## CrB-type VB (Cmcm), biaxial ε∥ = +1.2%, (100) plane
r2SCAN+D3(BJ) results
theoretical band gap: 0.00 eV
expt.: unstrained VB (Cmcm): band gap = 0 eV (metallic, no gap)

## A15 V3Au, biaxial ε∥ = +2.4%, (001) plane
HSE results
volume: 14.6 Å³ per atom
expt.: unstrained V3Au (Pm-3m): volume = 15.57 Å³/atom (diffraction)

## NaK4NBr2 (R-3m)
r²SCAN results
formation energy: -0.74 eV per atom

## TiMoSi3C5 (P3m1), biaxial ε∥ = +1%, (0001) plane
MS2 results
theoretical band gap: 0.00 eV

## In2BiSbS6 (Pmn21), biaxial ε∥ = -0.75%, (100) plane
r²SCAN results
lowest optical phonon at the zone centre (negative if imaginary): 24.03 cm⁻¹

## In2TaNbO8 (P2), biaxial ε∥ = +0.75%, (010) plane
PET-OMAD-S (machine-learned potential) results
energy relative to the unstrained cell: 1.130 meV/atom
mean in-plane stress, positive in tension: 2.000 GPa

## TaHfWMo (F-43m)
HSE results
remark: doubtful: it includes the strain energy of another functional's geometry
formation energy: 0.07 eV per atom

## La2RhZnC (P4/mmm)
GGA-PBEsol results
lowest optical phonon at the zone centre (negative if imaginary): 14.02 cm⁻¹